indium(III) arsenide | DFT (LDA) (remark: without LO-TO splitting) | highest zone-center phonon frequency 215 cm⁻¹ [expt.: highest zone-centre phonon = 214.8 cm⁻¹]